Simulation summary

In experiments on unstrained ZnS (F-43m), the volume is 19.78 Å³/atom (diffraction). zincblende ZnS (under biaxial strain of +1.6% in the (001) plane) was studied in SevenNet-l3i5 (machine-learned potential), where its volume equals 20.5 Å³ per atom.

GaAlO3 (R3m) (under biaxial strain of +1% in the (0001) plane) was studied in rev-vdW-DF2, where its volume equals 10.2 Å³ per atom.

PtAl (R-3m) was studied in DFT (r2SCAN), where its volume equals 14.8 Å³ per atom.

AuGaO2 (P63/mmc) was studied in PET-OMAD-S (machine-learned potential), where its volume equals 11.9 Å³ per atom.